HSE06 gives GaBO3 [Pnma] a calculated band gap of 5.80 eV.
HSE06 predicts that Bi$_{2}$Ge$_{2}$Se$_{5}$ [P$\bar{3}$m1] has a calculated band gap of 0.79 eV.
r2SCAN+U predicts that AgF$_{4}$Mn [I4$_{1}$md] has a calculated band gap of 1.08 eV.
r2SCAN gives Ag7SeS2F2 [Imm2] a calculated band gap of 0.00 eV.
HSE06 gives CaLaFeWO6 [P1] a calculated band gap of 1.40 eV.
r2SCAN predicts that LaMg$_{7}$Ni$_{5}$ [Imm2] has a calculated band gap of 0.00 eV.
In experiments on Ni3(PO4)2 (P21/c), the band gap is 4.74 eV (powder, diffuse reflectance). r2SCAN+U predicts that Ni3(PO4)2 [Cmce] has a calculated band gap of 3.64 eV.
HSE06 gives Ba3CaLa2Cu6O13 [Cm] a calculated band gap of 2.47 eV.
HSE06 predicts that C$_{9}$H$_{21}$O$_{4}$P [P6$_{3}$] has a calculated band gap of 7.17 eV.
HSE06 gives Al$_{2}$K$_{2}$O$_{9}$P$_{2}$ [P$\bar{1}$] a calculated band gap of 6.65 eV.
r2SCAN+rVV10 predicts that AsTe$_{4}$V [C2/m] has a calculated band gap of 0.00 eV.
r2SCAN+U predicts that Ba$_{2}$CsO$_{5}$Pu [Immm] has a calculated band gap of 2.00 eV.
HSE06 predicts that Sc$_{2}$Te$_{3}$ [Fdd2] has a calculated band gap of 0.97 eV.
r2SCAN+rVV10 predicts that K2ZnI2Br2 [Ama2] has a calculated band gap of 4.23 eV.
r2SCAN gives Mg3ZrRh4 [R-3m] a calculated band gap of 0.00 eV.
HSE06 gives K$_{4}$NiO$_{8}$Pd$_{3}$ [C2/m] a calculated band gap of 1.47 eV.
r2SCAN predicts that Co3Si4 [Pnma] has a calculated band gap of 0.00 eV.
HSE06 gives Fe$_{2}$O$_{15}$P$_{5}$ [Pc] a calculated band gap of 1.03 eV.
HSE06 predicts that C$_{4}$H$_{4}$BrCuO$_{4}$PS [P2$_{1}$/c] has a calculated band gap of 3.28 eV.
r2SCAN+rVV10 predicts that PuRbSe$_{4}$ [P4/nbm] has a calculated band gap of 0.61 eV.
HSE06 gives ZnMn2(PO4)2·H2O [P21/c] a calculated band gap of 4.79 eV.
r2SCAN+rVV10 predicts that AsBrCdZn [R3m] has a calculated band gap of 0.00 eV.
HSE06 predicts that Ag$_{2}$GaS$_{3}$ [Cc] has a calculated band gap of 0.00 eV.
HSE06 predicts that As$_{2}$BaOSc$_{2}$ [P4/mmm] has a calculated band gap of 0.00 eV.